First-principles data

At the r2SCAN meta-GGA level, Rb3LiMnO4 in C2/c, no. 15 shows a largest local magnetic moment (spin contribution) of 3.360 Bohr magnetons.

At the PBE+U level, K2CoMnF7 in Imma, no. 74 shows a largest local magnetic moment (spin contribution) of 4.570 Bohr magnetons.

At the DFT-LDA level, Sr2TiMnO6 in P4/mmm, no. 123 (+2% uniaxial strain parallel to [100]) (remark: not the ground state) shows a largest local magnetic moment (spin contribution) of 2.514 Bohr magnetons, a strain-induced change in total energy of 3.838 meV/atom and a uniaxial tensile stress (negative in compression) of 5.751 GPa.

According to DFT (PBE), spinel ZnCr2S4 (-0.8% (001) biaxial strain) has a largest local magnetic moment (spin contribution) of 2.718 Bohr magnetons, a strain-induced change in total energy of 1.156 meV/atom and an avg. in-plane stress (+ = tension) of -1.092 GPa.

At the PBE+U level, CoNiO2 in R-3m shows a largest local magnetic moment (spin contribution) of 2.734 Bohr magnetons.

According to PBE+U, KCoF4 in Amm2, no. 38 has a largest local magnetic moment (spin contribution) of 3.270 Bohr magnetons.

At the DFT (PBE) level, Mn6SnGeC2 in P4/mmm, no. 123 shows a largest local magnetic moment (spin contribution) of 1.203 Bohr magnetons.

When LaCrO3 (Pnma) is measured, the ordered moment is 2.49 μB (powder, for Cr, neutron diffraction). At the PBE+U level, LaCrO3 in Pnma (spins alternating (110) planes) shows a largest local magnetic moment (spin contribution) of 2.727 Bohr magnetons.

At the r2SCAN meta-GGA level, RbNiPbF7 in Cmcm shows a largest local magnetic moment (spin contribution) of 1.760 Bohr magnetons.

At the DFT-LDA level, MnNbI6 in P-31m shows a largest local magnetic moment (spin contribution) of 3.900 Bohr magnetons.

According to PBE+U, Sr2Mn2VF12 in P-1, no. 2 has a largest local magnetic moment (spin contribution) of 4.660 Bohr magnetons.

When BaMnSb2 (I4/mmm) is measured, the ordered moment is 3.95 μB (for Mn, at 4 K, by neutron diffraction, on a single crystal). According to HSE06 hybrid DFT, BaMnSb2 in I4/mmm, no. 139 (-1% (001) biaxial strain) has a largest local magnetic moment (spin contribution) of 4.303 Bohr magnetons.

According to DFT (PBE), Ti2NbIr2Ni in Pmma has a largest local magnetic moment (spin contribution) of 0.000 Bohr magnetons.

In the lab, CsCrCl3 (phase not stated) shows an ordered moment of 3.2 μB (for Cr, neutron diffraction). At the DFT (PBE) level, CsCrCl3 in C2/m, no. 12 (remark: not the ground state) shows a largest local magnetic moment (spin contribution) of 3.333 Bohr magnetons.

At the DFT (PBE) level, V4Ni3P8 in P-4m2, no. 115 shows a largest local magnetic moment (spin contribution) of 0.000 Bohr magnetons.

According to r2SCAN meta-GGA, Ni11Zn2O13 in Immm has a largest local magnetic moment (spin contribution) of 1.650 Bohr magnetons.

At the r2SCAN meta-GGA level, BaLa2Fe2O7 in I4/mmm, no. 139 shows a largest local magnetic moment (spin contribution) of 3.950 Bohr magnetons.

At the DFT (PBE) level, cochromite (CoCr2O4) shows a largest local magnetic moment (spin contribution) of 2.713 Bohr magnetons.

According to PBE+U, In2Mn4O9 in C2/m, no. 12 has a largest local magnetic moment (spin contribution) of 3.900 Bohr magnetons.

In the lab, VOCl (Pmmn) shows an ordered moment of 1.48 μB (orthorhombic, for V, 4 K). According to r2SCAN+rVV10, VOCl in Pmmn, no. 59 has a largest local magnetic moment (spin contribution) of 1.522 Bohr magnetons.

Experimentally, GdN (Fm-3m) has an ordered moment of 7 μB (film, 79.4 nm, for Gd, SQUID saturation magnetisation). According to HSE06 hybrid DFT, rock-salt GdN has a largest local magnetic moment (spin contribution) of 6.876 Bohr magnetons.

At the DFT (PBEsol) level, Li2Cr3SO8 in R-3m shows a largest local magnetic moment (spin contribution) of 2.656 Bohr magnetons.

At the HSE06 hybrid DFT level, a freestanding sheet of InCr2FeO4Br4 (in the InCr2FeO4Cl4 lattice) shows a largest local magnetic moment (spin contribution) of 3.990 Bohr magnetons.

According to DFT (PBE), CeAu4Si2 in Cmmm, no. 65 has a largest local magnetic moment (spin contribution) of 0.634 Bohr magnetons.